{"formula": "Sc2Al3BN6", "sg": "P3m1, #156", "xc": "vdW-DF2", "calculated lowest direct band-gap energy E_dir [eV]": 2.516}
{"formula": "AlBP2", "sg": "R3m, #160", "xc": "DFT (r2SCAN)", "calculated lowest direct band-gap energy E_dir [eV]": 1.835}
{"formula": "Pb3ZrTi2O9", "sg": "Cmm2, #35", "case": "7.5 GPa", "xc": "r2SCAN+rVV10", "calculated lowest direct band-gap energy E_dir [eV]": 2.752}
{"formula": "PbZnTe2", "sg": "P-4m2", "xc": "rSCAN", "calculated lowest direct band-gap energy E_dir [eV]": 1.550}
{"formula": "MgSeO4", "sg": "Cmcm, #63", "xc": "r2SCAN0", "calculated lowest direct band-gap energy E_dir [eV]": 6.297}
{"formula": "Al5P2As3", "sg": "R3m, #160", "xc": "GW (G0W0@PBE)", "calculated lowest direct band-gap energy E_dir [eV]": 3.015}
{"formula": "cubic SrZrO3", "sg": "Pm-3m", "xc": "HSEsol", "calculated lowest direct band-gap energy E_dir [eV]": 5.202}
{"formula": "MgZn3O4", "sg": "Amm2, #38", "case": "(010) plane strained biaxially by -3.6%, remaining dimensions unchanged", "xc": "DFT-PBEsol", "calculated lowest direct band-gap energy E_dir [eV]": 1.270, "experiment": "Mg0.25Zn0.75O (alloy, wurtzite, P63mc): band gap 3.8 eV (film, 300 K, optical absorption)"}
{"formula": "CaTiO3", "sg": "Pm-3m", "case": "on the lattice of PbTiO3", "xc": "GW (G0W0@LDA)", "calculated lowest direct band-gap energy E_dir [eV]": 3.875, "experiment": "unstrained CaTiO3 (orthorhombic perovskite, Pnma): smallest direct gap 3.5 eV (Gamma-Gamma, approximate)"}
{"formula": "Si2CN4", "sg": "Aea2, #41", "case": "(001)-plane biaxial strain: +2%", "xc": "SCAN", "calculated lowest direct band-gap energy E_dir [eV]": 4.918}
{"formula": "rhombohedral KNbO3", "case": "+1% uniaxial deformation along [11-20], cell otherwise fixed", "xc": "RPBE", "calculated lowest direct band-gap energy E_dir [eV]": 3.476}
{"formula": "MgSnSeTe", "sg": "Ima2, #46", "xc": "HSE06@PBE", "calculated lowest direct band-gap energy E_dir [eV]": 0.634}
{"formula": "Sc3Al2N5", "sg": "C2/m, #12", "case": "(100)-plane biaxial strain: -3%", "xc": "DFT (r2SCAN)", "calculated lowest direct band-gap energy E_dir [eV]": 1.705}
{"formula": "2H-SnS2", "case": "[11-20]–[0001] shear strain: +0.75%", "xc": "HSE06@PBE", "calculated lowest direct band-gap energy E_dir [eV]": 2.588, "experiment": "unstrained SnS2 (CdI2 type (C6), P-3m1): smallest direct gap 2.88 eV (direct transition, optical absorption)"}
{"formula": "RbBSe3", "sg": "P21/c", "case": "+0.8% biaxial strain in the (100) plane", "xc": "PBE0@PBE", "calculated lowest direct band-gap energy E_dir [eV]": 3.365}
{"formula": "wurtzite CdS", "sg": "P6_3mc, #186", "xc": "PBE+D3", "calculated lowest direct band-gap energy E_dir [eV]": 1.076, "experiment": "band gap 2.4 eV (bulk)"}
{"formula": "InGaO3", "sg": "C2/m, #12", "xc": "hybrid DFT (HSE06)", "calculated lowest direct band-gap energy E_dir [eV]": 3.112, "experiment": "band gap 3.3 eV (β-Ga2O3 type, approximate)"}
{"formula": "SnGeO2", "case": "sheet", "xc": "RPBE", "calculated lowest direct band-gap energy E_dir [eV]": 2.468}
{"formula": "zincblende SiGe", "xc": "DFT (r2SCAN)", "calculated lowest direct band-gap energy E_dir [eV]": 2.127}
{"formula": "GaP", "xc": "DFT (r2SCAN)", "calculated lowest direct band-gap energy E_dir [eV]": 2.353, "experiment": "smallest direct gap 2.78 eV (zincblende, 300 K)"}
{"formula": "Ge2Sn3SiN8", "sg": "Pm, #6", "case": "(100)-plane biaxial strain: -0.75%", "xc": "DFT-PBE", "calculated lowest direct band-gap energy E_dir [eV]": 0.891}
{"formula": "Ga2TeSe", "sg": "P6_3mc, #186", "case": "(0001) plane strained biaxially by +3%, remaining dimensions unchanged", "xc": "PBE0@PBE", "remark": "doubtful: the step to a band edge, which was taken from another method's bands, may not hold here", "calculated lowest direct band-gap energy E_dir [eV]": 0.792, "experiment": "GaTe0.5Se0.5 (alloy, monoclinic, C2/m): band gap 1.8 eV (nanostructure, photoluminescence)"}
{"formula": "Ge2As2Te5", "sg": "P-3m1, #164", "case": "+1.5% uniaxial deformation along [11-20], cell otherwise fixed", "xc": "HSE06@PBE", "remark": "doubtful: the step to a band edge, which was taken from another method's bands, may not hold here", "calculated lowest direct band-gap energy E_dir [eV]": 0.629}
{"formula": "ZrGeO4", "sg": "P-4m2, #115", "xc": "AM05", "calculated lowest direct band-gap energy E_dir [eV]": 1.015}
{"formula": "Si2CO6", "sg": "C2, #5", "case": "+2.4% uniaxial deformation along [010], cell otherwise fixed", "xc": "GW (G0W0@PBE)", "calculated lowest direct band-gap energy E_dir [eV]": 9.380}
{"formula": "3C-SiC", "case": "under uniaxial strain of -1.5% in the [001] direction", "xc": "vdW-DF-cx", "calculated lowest direct band-gap energy E_dir [eV]": 4.476, "experiment": "unstrained SiC (cubic, F-43m): smallest direct gap 6.0 eV (300 K)"}
{"formula": "GeSi2O6", "sg": "C2, #5", "case": "(010)-plane biaxial strain: +3.6%", "xc": "DFT (LDA)", "calculated lowest direct band-gap energy E_dir [eV]": 4.626}
{"formula": "CaLaAlO4", "sg": "I4mm, #107", "xc": "DFT (r2SCAN)", "calculated lowest direct band-gap energy E_dir [eV]": 3.897}
{"formula": "Cs2CdSeSO6", "sg": "R3m, #160", "case": "3 GPa", "xc": "DFT (LDA)", "calculated lowest direct band-gap energy E_dir [eV]": 3.466}
{"formula": "BaSrTi2O6", "sg": "R3m", "case": "+1% biaxial strain in the (0001) plane", "xc": "GW (G0W0@PBE)", "calculated lowest direct band-gap energy E_dir [eV]": 3.647, "experiment": "BaSrTi2O6 (alloy, Pm-3m): smallest direct gap 3.96 eV (film, optical transmittance)"}
{"formula": "Ag2TaNbO6", "sg": "R-3", "xc": "DFT-PBE", "calculated lowest direct band-gap energy E_dir [eV]": 1.613}
{"formula": "RbAuSe", "sg": "Cmcm, #63", "case": "(001)-plane biaxial strain: +1.5%", "xc": "DFT-PBEsol", "calculated lowest direct band-gap energy E_dir [eV]": 1.934}